Computed values

[PBE] anti-CdI2-type dititanium oxide (11-20) (P-3m1), d_slab = 6.0 Å: calculated E_g = 0.00 eV
[vdW-DF-cx] hexagonal gallium telluride, sheet, 4-layer stack: calculated E_g = 0.33 eV [measured: GaTe (P63/mmc): smallest direct gap 1.45 eV (film, optical transmission)]
[LDA] TlGaTeS (R3m): calculated E_g = 0.00 eV
[HSEsol] RbKCl2 (P4/mmm), (110) surface, 12.5 Å film: calculated E_g = 6.14 eV